First-principles data

crystal & symmetry & case & functional & result & experiment \\
\hline
lead & I4/mmm & - & HSE12s & calculated bandgap 0.0 eV & Pb (Fm-3m): band gap = 0 eV (a metal, no gap) \\
Hf$_{5}$C$_{4}$P & Immm & - & r2SCAN & mass density 11.88 g/cc; average nearest-neighbour interatomic distance 2.314 angstrom; cell parameter a 3.339 angstrom; b-axis lattice constant 4.809 angstrom; lattice parameter c 16.91 angstrom; average of the 6 shortest interatomic distances from the P site 2.500 angstrom & - \\
Cd2LaPt & Cmcm & - & HSE06 & formation energy -0.8 eV atom⁻¹ & - \\
Cu$_{2}$TiN$_{2}$ & P$\bar{3}$m1 & - & PET-MAD-S 1.6 (machine-learned potential) & average volume per atom 10 Å³ per atom & - \\
Pt4Mg3Al & I4/mmm & - & HSE06 & bulk modulus K 150 GPa & - \\
RhSn$_{2}$ & I4/mcm & ε$_{biax}$ = +1% in the (001) plane & r2SCAN & cell parameter a 6.501 angstrom; lattice parameter c 5.680 angstrom; mass density 9.416 g/cc; average nearest-neighbour interatomic distance 2.819 angstrom; d$_{min}$(Rh–first shell) 2.819 angstrom; largest Rh–ligand distance in the first coordination shell 2.840 angstrom & unstrained RhSn2 (C16, I4/mcm): a = 6.4, c = 5.64 Å (above 500 C form); unstrained RhSn2 (CoGe2 type): density = 9.39 g/cm³ (low-temperature form) \\
TiVCr & Imma & - & MACE-MPA-0 (machine-learned potential) & average volume per atom 14 Å³ per atom & - \\
TaNbInSi & P$\bar{3}$m1 & - & r2SCAN & lowest zone-center optical phonon frequency (negative if imaginary) 73.70 cm^-1 & - \\
Ge$_{3}$Bi$_{2}$Te$_{6}$ & R3m & - & optPBE-vdW & density of electronic states g(E) within roughly 0.4 eV on either side of the Fermi level 0.250 states/eV per atom & - \\
Ruddlesden-Popper strontium orthotitanate & I4/mmm & ε$_{biax}$ = +0.5% in the (001) plane & PBEsol & static ε$_{r}$ 76 & unstrained Sr2TiO4 (I4/mmm): static permittivity = 42 (polycrystal, microwave dielectric measurement) \\
BaSr$_{3}$O$_{3}$ & Ima2 & - & HSE06 & mass density 3.840 g/cc; average nearest-neighbour interatomic distance 2.442 angstrom; cell parameter a 8.213 angstrom; b-axis lattice constant 8.158 angstrom; lattice parameter c 11.57 angstrom & - \\
W$_{3}$Pt & Pm$\bar{3}$n & - & TM & average volume per atom 16 Å³ per atom & - \\
V$_{4}$WC$_{4}$N & R$\bar{3}$m & - & PET-MAD-S 1.6 (machine-learned potential) & shear modulus (VRH average) 168.4 GPa; E$_{VRH}$ 419.7 GPa; c$_{11}$ 493.4 GPa; c$_{12}$ 154.6 GPa; c$_{13}$ 176.0 GPa; c$_{33}$ 476.6 GPa & - \\
LaZn$_{4}$Ga$_{2}$ & Cmmm & - & PET-OMat-S (machine-learned potential) & formation energy -0.3 eV atom⁻¹ & - \\
cadmium selenide & R$\bar{3}$m & - & vdW-DF-cx & calculated lowest direct bandgap 0.811 eV & CdSe (P63mc): band gap = 1.74 eV (300 K) \\
V$_{2}$Au$_{3}$ & I4/mmm & lattice fixed to that of Nb$_{2}$Au$_{3}$ & r2SCAN & density of electronic states g(E) within roughly 0.2 eV on either side of the Fermi level 1.023 states/eV per atom & - \\